tin monophosphide (SnP) (space group Cm) / rVV10 / mean atomic volume: 28 A^3/atom
Sr2MgAlIn2 (space group Cm) / AM05 / mean atomic volume: 28 A^3/atom
Ag4SiGeO6 (space group Cm) / MACE-MPA-0 (machine-learned potential) / mean atomic volume: 14 A^3/atom
hexagonal zinc telluride (space group P63mc), under biaxial strain of -2.4% in the (10-10) plane / Stillinger-Weber (force field) / mean atomic volume: 28 A^3/atom; vs lab value: unstrained ZnTe (P63mc): volume = 27.59 Å³/atom (diffraction)
AgCuAl2S4 (space group I-42m) / r²SCAN / mean atomic volume: 20 A^3/atom
LiYSeTe (space group R3m) / SevenNet-0 (machine-learned potential) / mean atomic volume: 26 A^3/atom
Ag2AsS3 (space group Imm2) / PBEsol / mean atomic volume: 22 A^3/atom
PbZnS2 (space group R-3m) / r²SCAN / mean atomic volume: 21 A^3/atom